We ran r²SCAN on nickel hexacyanoplatinate (space group Fm-3m, no. 225) and found that its formation energy is 0.32 eV/atom.
When NiHfBr6 (space group P-31c, no. 163) is calculated with r²SCAN+rVV10, the largest atomic moment is 1.54 μB, the magnetisation is 0.00 T and the lead of parallel spins over the best other order is -3 meV per magnetic atom.
We ran r²SCAN+rVV10 on BaSn2Bi (space group Cm, no. 8) and found that its density is 7.47 g/cm³, its energy above competing phases is 33 meV/atom, its cohesive energy is 3.47 eV/atom and its states at Fermi level is 0.45 per eV per atom.
We ran r²SCAN on SmNiGa4 (space group Cmcm, no. 63) and found that its volume is 17.2 Å³/atom.
When ThFeAsN (space group P4/nmm, no. 129) is calculated with r²SCAN, the density is 8.63 g/cm³, the energy above competing phases is -95 meV/atom and the cohesive energy is 5.82 eV/atom.
When La2MgNi9 (space group R3m, no. 160) is calculated with r²SCAN, the volume is 14.3 Å³/atom.
When Rh2WO6 (space group P4_2/mnm, no. 136) is calculated with r²SCAN, the formation energy is -1.54 eV/atom.
We ran r²SCAN on the (110) surface of HfWRe (space group I4mm) and found that its surface energy is 2.85 J/m2.
We ran r²SCAN on CaLaAuSi3 (space group Fmmm, no. 69) and found that its density is 5.83 g/cm³, its energy above competing phases is -5 meV/atom, its cohesive energy is 4.71 eV/atom and its states at Fermi level is 0.38 per eV per atom.
We ran r²SCANh on ordered Mg0.5Hg0.25Cd0.0625Zn0.1875S (space group I-4m2, no. 119) and found that its calculated band gap is 2.75 eV.
We ran HSE on ZnZrNb2O8 (space group P2, no. 3) and found that its calculated least direct gap is 4.60 eV and its calculated band gap with spin-orbit coupling is 4.54 eV.
We ran r²SCAN on the (10-1) facet of Sc3CO2 (space group C2/m, no. 12) and found that its surface energy is 1.35 J/m2.
We ran r²SCAN on Hf2ZnN (space group Cmcm, no. 63) and found that its magnetic moment is 0.00 μB/atom.
When the (001) facet of ordered Sb2Se0.75S2.25 (space group P-1, no. 2) (atoms: as cut) is calculated with r²SCAN+rVV10, the semilocal ionisation energy is 5.40 eV and the semilocal electron affinity is 4.11 eV.
When wurtzite-derived magnesium germanium nitride is calculated with r²SCAN, the shear modulus is 92 GPa and the Young's modulus is 232 GPa.
When the (001) facet of MnP-type RhSb is calculated with r²SCAN, the surface energy is 1.02 J/m2.
We ran HSE on strontium magnesium pyrophosphate (space group P2_1/c, no. 14) and found that its magnetic moment is 0.00 μB/atom.
We ran G0W0@HSE06 on MgCd4O5 (space group P3m1) (start: HSE06) and found that its least direct gap by G0W0 from HSE06 is 1.67 eV and its excess of the least direct gap over the band gap by G0W0 from HSE06 is 0.00 eV.
We ran HSEsol on PbZn15Ti16O48 (space group R3, no. 146) and found that its magnetic moment is 0.00 μB/atom.
We ran r²SCAN on Eu2Ge (space group Pnma, no. 62) and found that its density is 7.04 g/cm³, its energy above competing phases is -34 meV/atom, its cohesive energy is 3.48 eV/atom and its states at Fermi level is 0.28 per eV per atom.
When a Pd_Al center in chalcopyrite copper aluminum ditelluride is calculated with r²SCAN, against HSE06's band edges, the defect's acceptor level, above the valence-band top is 0.81 eV and the defect's deepest level, from the nearer band edge is 0.83 eV.
We ran r²SCAN on MoSi2-type Ti2Zn (space group I4/mmm, no. 139) and found that its volume is 16.1 Å³/atom.
We ran r²SCAN+rVV10 on ordered ZnTe0.75S0.25 (space group Pmm2, no. 25) and found that its volume is 25.7 Å³/atom.
When TaAg8Ge7Si8P24 (space group Cm, no. 8) is calculated with HSE, the calculated band gap is 0.37 eV.
When PtAl15W8O48 (space group C2, no. 5) is calculated with HSE, the density is 7.00 g/cm³ and the energy above competing phases is 91 meV/atom.
We ran GGA-PBEsol on the (013) surface of ZrPtSi (space group Pnma) and found that its surface energy is 2.28 J/m2.
When the (001) facet of Pd3B (space group Pnma, no. 62) is calculated with RPBE, the adsorption energy of H by RPBE is -0.26 eV, the adsorption energy of OH by RPBE is -0.76 eV and the adsorption energy of H less that of OH by RPBE is 0.50 eV.
When Ho2MgTe4 (space group Fd-3m, no. 227) is calculated with r²SCAN, the shear modulus is 16 GPa and the Young's modulus is 42 GPa.
When zinc diselenide (space group P-42_1m, no. 113) is calculated with HSE, the calculated least direct gap is 2.74 eV, the calculated band gap with spin-orbit coupling is 2.26 eV, the density is 4.31 g/cm³ and the energy above competing phases is 88 meV/atom.
When tetradymite-type Bi2Te2Se is calculated with HSE, the calculated least direct gap is 0.50 eV. Experiment gives it a band gap of 0.28 eV (kawazulite, rhombohedral tetradymite-type, 295 K, infrared transmission).
We ran r²SCAN on the (110) facet of WMo2O6 (space group P4_2/mnm, no. 136) and found that its work function is 4.98 eV.
We ran r²SCAN+rVV10 on Cu7As (space group P-6m2, no. 187) and found that its density is 9.06 g/cm³, its energy above competing phases is 33 meV/atom, its cohesive energy is 3.97 eV/atom and its states at Fermi level is 0.27 per eV per atom. Measurements on Cu7As (algodonite, orthorhombic) find a density of 8.6 g/cm³.